Simulation summary

- triclinic CaGa2Ge2O8 in P-1, No. 2: r2SCAN+rVV10 formation energy -2.2 eV per atom
- orthorhombic BiCu3O6 in Cmmm, No. 65: r2SCAN largest atomic moment 0.87 μB, magnetisation 0.42 T, size of the spin polarisation at Fermi level 96 %, lead of parallel spins over the best other order 14 meV per magnetic atom
- monoclinic ordered PtIn0.5Ga0.5 in P21/m, No. 11: r2SCAN formation energy -0.7 eV per atom
- gamma-MoNi3: PBEsol volume 11 Å³ per atom [experiment: volume = 11.90 Å³/atom (diffraction)]